Calculated properties

| compound | symmetry | case | functional | remark | result | experiment |
|---|---|---|---|---|---|---|
| Fe1 Sc3 Te2 Zr3 | #189 | - | r2SCAN with spin–orbit coupling | - | Sc orbital magnetic moment (spin quantization axis along c) -0.005 μ_B; Fe orbital magnetic moment (spin quantization axis along c) 0.056 μ_B; Sc orbital moment for magnetization along [120] -0.003 μ_B; Fe orbital moment for magnetization along [120] 0.054 μ_B | - |
| F6 Hf1 Li2 | #162 | Fᵢ center, defect formation energy minimized over growth conditions | r2SCAN with HSE06 band edges | - | formation energy for EF in the middle of the band gap 0.11 eV | - |
| Co1 Rh2 Sc4 Zn1 | #166 | - | r2SCAN with spin–orbit coupling | - | anisotropy constant K 0.0013 MJ/m³; magnetic anisotropy energy (MAE) 0.0011 meV per magnetic atom | - |
| monoclinic TaSb₂ (201̄) on SiO₂ (100) [I4̄2d] | - | - | r2SCAN+rVV10 | - | interface dipole potential -0.15 eV | - |
| Mn2 Rh1 V3 | #123 | - | r2SCAN | may be wrong, to judge by measurements | stiffness constant D in the magnon dispersion E = Dq² 13400 meV Å²; exchange stiffness constant 47 pJ/m | - |
| hexagonal K₃Sb (0001) on 4H SiC (0001)A | - | - | r2SCAN+rVV10 | - | work of separation W_sep 0.90 J/m^2; minimum atom–atom distance between film and substrate 2.32 angstrom; interface dipole potential -4.56 eV | - |
| As2 Ir1 Ru1 Sr1 | #119 | - | r2SCAN | - | magnitude of e²qQ/h at the Ru site 12.8 MHz; highest nuclear quadrupole resonance frequency of ruthenium 3.84 MHz; EFG tensor eigenvalue Vzz for Ir 12.9 ×10²¹ V/m²; ηQ(Ir) 0.00; magnitude of e²qQ/h at the Ir site 255 MHz; highest nuclear quadrupole resonance frequency of iridium 128 MHz | - |
| Br1 La1 O1 | #129 | at the r2SCAN geometry | G0W0 from HSE06 | - | calculated direct gap Eg^dir 6.56 eV | optical gap = 5.35 eV (powder, diffuse reflectance edge) |
| F3 K1 Sr1 | #59 | V_Sr center | HSE06 | further charges may be stable; By its imaginary polar vibration the perfect crystal would distort at 0 K, and these numbers are for the undistorted form | trap level Et − Ev (0/2-) 1.39 eV; trap depth Ec − Et (0/2-) 6.84 eV | - |
| ordered Cs₁.₅K₀.₅OsO₄ | #164 | - | r2SCAN | - | magnitude of e²qQ/h at the Os site 33.8 MHz; highest nuclear quadrupole resonance frequency of osmium 16.9 MHz | - |
| Ga2 Ge1 Se1 | #122 | - | r2SCAN | - | square root of the per-axis mean-square displacement (MSD) of Ga at 298 K 0.103 angstrom; square root of the per-axis mean-square displacement (MSD) of Ge at 298 K 0.095 angstrom; square root of the per-axis mean-square displacement (MSD) of Se at 298 K 0.091 angstrom | - |
| B1 Ir1 Ru2 Y1 | #123 | - | r2SCAN | - | ηQ(Ru) 0.08 | - |
| Li1 S2 Sb1 | #15 | - | r2SCAN | - | square root of the per-axis mean-square displacement (MSD) of Li at 298 K 0.246 angstrom; square root of the per-axis mean-square displacement (MSD) of Sb at 298 K 0.124 angstrom; square root of the per-axis mean-square displacement (MSD) of S at 298 K 0.147 angstrom | - |
| Cs1 O3 V1 | #57 | at T = 300 K | r2SCAN | - | κL,a 0.55 W m-1 K-1; lattice thermal conductivity along the b axis 0.76 W m-1 K-1; lattice thermal conductivity along the c axis 2.5 W m-1 K-1 | - |
| Br1 Hg1 In1 | #129 | - | r2SCAN+rVV10 | - | EFG tensor eigenvalue Vzz for Hg 11.2 ×10²¹ V/m²; ηQ(Hg) 0.00; magnitude of e²qQ/h at the Hg site 105 MHz; highest nuclear quadrupole resonance frequency of mercury 52.4 MHz | - |
| Fe4CoIr | C2/m | - | r2SCAN | - | magnitude of e²qQ/h at the Ir site 32.2 MHz; highest nuclear quadrupole resonance frequency of iridium 17.4 MHz | - |
| ordered Ba₀.₅Ca₀.₅O | #62 | La_Ba center, defect formation energy minimized over growth conditions | r2SCAN with HSE06 band edges | further charges may be stable | defect formation energy ΔHD,q (q = +1, EF = EV) -2.99 eV | - |
| Ag1 Ca1 F6 Zn1 | #102 | - | r2SCAN shifted to the HSE06 gap | - | photon energy hν at the 10 per micron onset of direct absorption 2.56 eV | - |
| Ba1 In3 Ir1 | #107 | - | r2SCAN | - | magnitude of e²qQ/h at the Ir site 54.4 MHz; highest nuclear quadrupole resonance frequency of iridium 27.2 MHz | - |
| Co2 Ge2 Y1 | #139 | - | r2SCAN | - | TN 129 K; MFA critical temperature Tc 184 K; θCW -251 K; bandwidth of the spin-wave dispersion 228 meV; maximum spin wave speed c_max 99 km s⁻¹; lowest spin-wave speed c_min 36 km s⁻¹ | - |
| P1 Sn1 Sr1 | #129 | - | HSE06 with spin–orbit coupling | - | Seebeck coefficient Sa of the undoped material at 600 K -5 μV K⁻¹ | - |
| ordered Hf₀.₈₇₅Ti₀.₁₂₅O₂ | #1 | F_O center, 1a (0.35, 0.71, 0.39), allowed μi giving the lowest defect ΔHf | r2SCAN with HSE06 band edges | further charges may be stable | formation energy for EF in the middle of the band gap -0.84 eV | - |
| Mg1 O10 P2 Ti2 | #14 | vanadium-on-Mg substitution, defect formation energy minimized over growth conditions | r2SCAN with HSE06 band edges | further charges may be stable | formation energy for EF in the middle of the band gap -1.05 eV | - |
| Fe1 Ir3 | #221 | - | r2SCAN | - | EFG tensor eigenvalue Vzz for Ir -5.60 ×10²¹ V/m²; ηQ(Ir) 0.00; magnitude of e²qQ/h at the Ir site 111 MHz; highest nuclear quadrupole resonance frequency of iridium 55.3 MHz | - |
| Fe2CrSi | Fm-3m | - | r2SCAN | - | spacing between the uppermost valence band and the next one of like spin 0.00 eV | - |
| La1 Mg2 N4 Nb1 | #31 | Zr_La center | r2SCAN with HSE06 band edges | further charges may be stable | trap depth Ec − Et (+/0) 0.50 eV | - |
| CuNiP2O7 | C2 | at 300 K | r2SCAN+U | - | κL,a 1.2 W m-1 K-1 | - |
| As1 Au2 Bi1 | #166 | Mössbauer signal from 197Au nuclei | r2SCAN | - | Au quadrupole splitting 0.41 mm/s; EFG tensor eigenvalue Vzz for Au 3.82 ×10²¹ V/m²; ηQ(Au) 0.00 | - |
| cubic TiC (100) on cubic In₂O₃ (100) | - | - | r2SCAN+rVV10 | this method failed a lab check: work of separation | work of separation W_sep 1.29 J/m^2 | - |
| CuC₃NH₄I | #2 | - | GW (G0W0 from r2SCAN) | - | calculated direct gap Eg^dir 2.88 eV; calculated band gap in the presence of spin-orbit coupling 2.62 eV; calculated minimum direct band gap with spin-orbit coupling 2.88 eV | - |
| orthorhombic-I HfO2 | Pbca | Zr on Hf's site, in the growth that favours it most | r2SCAN with HSE06 band edges | further charges may be stable | formation energy for EF in the middle of the band gap 0.05 eV | - |
| ordered Hg₀.₅Zn₀.₅Te | #115 | - | r2SCAN+rVV10 | - | EFG tensor eigenvalue Vzz for Hg -5.16 ×10²¹ V/m²; ηQ(Hg) 0.00; magnitude of e²qQ/h at the Hg site 48.3 MHz; highest nuclear quadrupole resonance frequency of mercury 24.1 MHz | - |